Simulation summary

Q: What does SCAN give for RuCo (C2/m)?
A: The total magnetic moment per atom is 0.86 μ_B/atom.

Q: What does PBE give for monoclinic H4CuO2Cl2 (C2/m) (remark: not the ground state)?
A: The total magnetic moment per atom is 0.11 μ_B/atom.

Q: What does LDA give for cubic NiO (remark: not the ground state)?
A: The total magnetic moment per atom is 0.00 μ_B/atom.

Task: estimate the PBEsol result for monoclinic Al6Cu2NiMn3 (P2/m) (at 6 GPa).
Answer: total magnetic moment per atom 0.50 μ_B/atom

Task: estimate the LDA result for rhombohedral V2Te3 (R-3) (+2% biaxial strain in the (0001) plane).
Answer: total magnetic moment per atom 0.78 μ_B/atom

Task: estimate the r²SCAN result for orthorhombic MnNaCsO2 (Cccm).
Answer: total magnetic moment per atom 0.00 μ_B/atom

Task: estimate the revPBE result for TiCu (P4/mmm).
Answer: total magnetic moment per atom 0.44 μ_B/atom

Task: estimate the r²SCAN result for orthorhombic AgTiCo2 (Pmm2) (remark: doubtful).
Answer: total magnetic moment per atom 0.47 μ_B/atom

Measurements on unstrained PtFe (P4/mmm) find a net moment of 1.7 μB/atom.
Q: What does PBE give for L10 PtFe (P4/mmm) (+0.5% biaxial strain in the (001) plane)?
A: The total magnetic moment per atom is 1.66 μ_B/atom.

In the lab, NiPdCoFe (alloy, Fm-3m) shows a saturation moment per atom of 1.453 μB (50 K, isothermal magnetization).
Task: estimate the PBE result for orthorhombic NiPdCoFe (Pmmm).
Answer: total magnetic moment per atom 1.39 μ_B/atom

Task: estimate the WC result for rhombohedral VMn3Na2O8 (R-3m) (at 8 GPa).
Answer: total magnetic moment per atom 0.70 μ_B/atom

Task: estimate the PBE result for trigonal MoHfCl6 (P312) (at 3 GPa).
Answer: total magnetic moment per atom 0.25 μ_B/atom

Q: What does PBE+U give for monoclinic Fe2AsO5 (C2/c)?
A: The total magnetic moment per atom is 0.00 μ_B/atom.

Q: What does HSE06 give for O'3-NiNaO2 (C2/m) (remark: not the ground state)?
A: The total magnetic moment per atom is 0.00 μ_B/atom.

Q: What does LDA (VWN) give for trigonal In3NiCo2 (P-3m1)?
A: The total magnetic moment per atom is 0.25 μ_B/atom.

Q: What does r²SCAN give for a free-standing 2D crystal of TiCl3?
A: The total magnetic moment per atom is 0.25 μ_B/atom.

Task: estimate the r²SCAN result for rhombohedral MoV3O6 (R3) (+2.4% biaxial strain in the (0001) plane) (remark: doubtful: the cells may be in different spin or electronic states, so their differences needn't come from the stated change).
Answer: total magnetic moment per atom 0.60 μ_B/atom

Task: estimate the PBE result for corundum V2O3 (R-3c).
Answer: total magnetic moment per atom 0.44 μ_B/atom

Task: estimate the PBEsol result for orthorhombic VWO4 (Cmmm) (spins alternating (010) planes).
Answer: total magnetic moment per atom 0.00 μ_B/atom

Experiment gives unstrained Fe2MnSi (Fm-3m) a saturation moment per atom of 0.525 μB (magnetization).
Q: What does PBE give for cubic Fe2MnSi (Fm-3m) (-1% uniaxial strain along [111])?
A: The total magnetic moment per atom is 0.75 μ_B/atom.

Task: estimate the r²SCAN result for LaGdO3 (P3m1).
Answer: total magnetic moment per atom 1.40 μ_B/atom

Task: estimate the LDA result for rhombohedral Bi2MnTe4 (R-3m) (remark: not the ground state).
Answer: total magnetic moment per atom 0.71 μ_B/atom

Q: What does LDA give for spinel V3O4?
A: The total magnetic moment per atom is 0.41 μ_B/atom.

Q: What does r2SCAN+rVV10 give for Ca2FeSbO6 (P21/m) (at 4.5 GPa) (remark: not the ground state)?
A: The total magnetic moment per atom is 0.50 μ_B/atom.